[r2SCAN+U] tetragonal Ti₃O₄ [P4₂/mnm, No. 136]: enthalpy of formation = -2.94 eV atom⁻¹
[r2SCAN] trigonal Al₃ZnO₅ [P3, No. 143]: D_calc = 4.55 g cm⁻³, energy above the convex hull of competing phases = 96 meV atom⁻¹, crystal binding energy relative to isolated atoms = 5.81 eV atom⁻¹, N(E_F) = 0.02 per eV per atom
[r2SCAN+U+rVV10] trigonal Rh₃GaFeCu₃O₉ [P3m1, No. 156]: energy lowering from the trial's own spin structure to the most stable one found, whether collinear or non-collinear = 0.0 meV per magnetic atom, non-collinear energy gain ΔE at fixed cell and atomic positions = 1.2 meV per magnetic atom, noncollinear stabilization energy relative to the most stable collinear configuration = 0.0 meV per magnetic atom, energy of the FM state above the lowest magnetic order (collinear or noncollinear) = 14 meV per magnetic atom
[HSE06] WC-type vanadium nitride: Heyd–Scuseria–Ernzerhof (HSE06) bulk modulus B = 387 GPa, elastic shear modulus μ at the HSE06 level = 305 GPa, E (HSE06) = 725 GPa [experiment: VN (Fm-3m): bulk modulus 267.7 GPa (film, from elastic constants measured by line-focus acoustic microscopy), shear modulus 159 GPa (isotropic average); VN (NaCl type, Fm-3m): Young's modulus 357 GPa]
[r2SCAN] LaAu2InO4 [Pbcn]: volume = 16.9 Å³/atom
[r2SCAN+U] orthorhombic MnO₂ (manganese dioxide) [Pbcn, No. 60], (110)-oriented surface: surface energy = 1.16 J m⁻²
[r2SCAN+rVV10] rhombohedral InRb₇Ge₈Te₁₂ [R3, No. 146]: magnetization M = 0.00 μB/atom
[r2SCAN] tetragonal TiGeRuO₆ [P4₂nm, No. 102]: D_calc = 5.77 g cm⁻³, energy above the convex hull of competing phases = 35 meV atom⁻¹, crystal binding energy relative to isolated atoms = 5.62 eV atom⁻¹
[r2SCAN] orthorhombic FeZrSi [Pnma, No. 62]: enthalpy of formation = -0.70 eV atom⁻¹
[r2SCAN+U] monoclinic Rh₂Ni₂O₅ [C2/m, No. 12]: D_calc = 7.06 g cm⁻³, energy above the convex hull of competing phases = 106 meV atom⁻¹
[r2SCAN] tetragonal NiCo₂FeSr₂P₄ [P4̄m2, No. 115]: magnetization M = 0.00 μB/atom
[r2SCAN] Y2IrO5 [Pnma] (remark: the magnetic order is undecided): maximum local moment m_max = 0.06 Bohr magnetons, magnetization = 0.02 T, absolute value of the spin polarization at E_F = 9 %, energy gain of the FM state over the most stable alternative spin configuration = -39 meV per magnetic atom
[r2SCAN+rVV10] Rb2CuPd2S4 [Fmmm]: volume = 23.8 Å³/atom
[r2SCAN+rVV10] trigonal CuGe₂Sb₂ [P3̄m1, No. 164]: D_calc = 6.28 g cm⁻³, energy above the convex hull of competing phases = 125 meV atom⁻¹, crystal binding energy relative to isolated atoms = 3.44 eV atom⁻¹, N(E_F) = 0.34 per eV per atom
[r2SCAN] Si2O3F2 [P321], (0001) surface: surface energy = 0.06 J m⁻²
[r2SCAN] orthorhombic AlMnPa [Imma, No. 74]: maximum local moment m_max = 3.05 Bohr magnetons, magnetization = 0.41 T, absolute value of the spin polarization at E_F = 54 %, energy gain of the FM state over the most stable alternative spin configuration = 15 meV per magnetic atom